With PBEsol, we obtain for the (111) surface plane of face-centered cubic Ru (t_film = 6.5 Å) a work function of 5.2 eV. Measurements on Ru (hcp, P63/mmc) find a work function of 4.71 eV (298 K).

With PBEsol, we obtain for diamond cubic Si (Fd-3m) a volume of 20 Å³ per atom. Experiment gives Si (Fd-3m) a volume of 20.02 Å³/atom (298 K, diffraction).

With PBE, we obtain for the (11-20) surface plane of InAlPSb (#156) (t_film = 4.3 Å) a surface energy of 0.3 J/m².

With PBE, we obtain for the (110) surface plane of 3C-SiC (H-passivated thin film, t = 7.7 Å) an electron affinity of 3.1 eV.